compound	space group	system	theory	remark	result	observed
Tl5Cl2Br3	C2/m	-	r2SCAN+rVV10	-	volume per atom 34.3 Å3/atom	-
TiWSi	Pnma	-	HISS	-	electronic density of states near the Fermi level (within about 0.4 eV) 0.311 states/eV per atom	-
Ti$_{2}$Ru$_{3}$Bi$_{2}$	R3m, rhombohedral	-	DFT (PBEsol)	without LO-TO splitting	ω$_{max}$(Γ) 244 cm-1	-
Ca$_{2}$PdNiZn	Imm2, orthorhombic	pressure: 20 GPa	DFT (r2SCAN)	-	lowest zone-center optical phonon frequency (negative if imaginary) 113.9 cm-1	-
Ca3MgTe4	P-43m	-	hybrid DFT (HSE06)	-	calculated electronic band gap 3.34 eV	-
AgV$_{4}$GaC$_{2}$	P$\bar{6}$m2, hexagonal	-	DFT (PBEsol)	-	lowest zone-center optical phonon frequency (negative if imaginary) 81.83 cm-1; e-ph resistivity at 300 K (I ∥ ab) 17.40 μΩ cm; phonon-limited electrical resistivity ρ$_{c}$ at 300 K 46.07 μΩ cm; e-ph coupling constant 0.223; electronic mean free path at T = 300 K 7.837 nm	-
AlB2-type chromium diboride	-	[1$\bar{1}$00], [11$\bar{2}$0] shear strain component = +0.75%	DFT (PBEsol)	-	electronic density of states near the Fermi level (within about 0.2 eV) 0.861 states/eV per atom; Fermi velocity averaged over the Fermi surface 2.700 10⁵ m/s; DOS spin polarization near E$_{F}$ 56.23 %; maximum local spin moment 0.544 μ_B; E$_{strained}$ − E$_{unstrained}$ 0.265 meV/atom; shear stress component 1.543 GPa	unstrained CrB2 (hexagonal C32 (AlB2-type), P6/mmm): ordered moment 0.5 μB (single crystal, for Cr, neutron scattering)
ordered Ga$_{2.5}$Al$_{0.5}$NP$_{2}$	P3m1, trigonal	-	DFT (PBEsol)	-	lowest zone-center optical phonon frequency (negative if imaginary) 49.47 cm-1	-
MgScCu$_{3}$Ag	R3m, rhombohedral	-	PET-OMat-S (machine-learned potential)	-	polycrystalline shear wave velocity 2.446 km/s; Debye temperature Θ$_{D}$ from the average sound velocity 324.5 K	-
SrReF6	R-3	-	DFT (PBEsol)	-	K$_{0}$ 6 GPa	-
LaAl	P6$_{3}$/mmc, hexagonal	-	DFT (PBEsol)	doubtful	electronic density of states near the Fermi level (within about 0.2 eV) 0.849 states/eV per atom	-
CdInAsS	R3m, rhombohedral	[0001] axis strained uniaxially by -0.75%	r2SCAN-L	-	E$_{strained}$ − E$_{unstrained}$ 0.676 meV/atom; σ$_{uniaxial}$ (tensile > 0) -0.601 GPa	-
Ti$_{2}$PdSi$_{2}$	Immm, orthorhombic	-	mBEEF	-	electronic density of states near the Fermi level (within about 0.2 eV) 0.683 states/eV per atom	-
CdTiWO$_{6}$	P312, trigonal	-	DFT (PBEsol)	-	volume per atom 12.0 Å3/atom	-
Cs$_{2}$RuZnC$_{6}$N$_{6}$	Fm$\bar{3}$m, cubic	-	HSE06+BSE	-	binding energy E$_{b}$ of the lowest-energy direct exciton 1.728 eV; lowest dipole-allowed exciton energy 4.652 eV; BSE refractive index at 589 nm 1.852	-
Sr$_{2}$AgAuPSb	Cm, monoclinic	-	MS-B86bl	doubtful	electronic density of states near the Fermi level (within about 0.4 eV) 0.148 states/eV per atom	-
GaPbIO$_{6}$	P312, trigonal	-	MACE-MPA-0 (machine-learned potential)	-	lowest zone-center optical phonon frequency (negative if imaginary) 75.83 cm-1	-
ordered CuGa$_{0.5}$Al$_{0.5}$O$_{2}$	P$\bar{3}$m1, trigonal	pressure: 8 GPa	DFT (r2SCAN)	-	lattice constant a 2.856 angstrom; cell length c 11.33 angstrom; ρ 5.973 g/cc; average distance from each atom to its closest neighbor 1.861 angstrom; distance from oxygen to the closest atom in its first coordination shell 1.839 angstrom; longest O–X distance (X = first-shell neighbor) 1.949 angstrom	-
Ta2NbCN2	Imm2	-	DFT (PBEsol)	-	Debye temperature Θ$_{D}$ from the average sound velocity 556.8 K	-
SrMgLa$_{2}$	Fm$\bar{3}$m, cubic	-	DFT (r2SCAN)	-	volume per atom 37.0 Å3/atom	-
HfZrSi2	Amm2	on the lattice of HfZrGa2	DFT (LDA)	-	electronic density of states near the Fermi level (within about 0.2 eV) 0.274 states/eV per atom; Fermi velocity averaged over the Fermi surface 4.520 10⁵ m/s	-
ordered CdS$_{0.5}$Te$_{0.5}$	P3m1, trigonal	-	DFT (PBEsol)	-	modulus of rigidity (Hill average) 14.22 GPa; aggregate Young's modulus Y (VRH) 38.87 GPa; C11 68.08 GPa; C12 40.14 GPa; C13 34.84 GPa; C33 80.77 GPa	-
WTi$_{3}$N$_{4}$	Pmm2, orthorhombic	-	MACE-MPA-0 (machine-learned potential)	-	K$_{0}$ 327 GPa	-
platinous sulfide (PtS)	P4$_{2}$/mmc, tetragonal	-	DFT (r2SCAN)	-	lattice constant a 3.496 angstrom; cell length c 6.112 angstrom; ρ 10.10 g/cc; average distance from each atom to its closest neighbor 2.322 angstrom; mean S–neighbor distance (4 nearest neighbors) 2.322 angstrom	a = 3.469, c = 6.109 Å (tetragonal, B17), density 10.1 g/cm³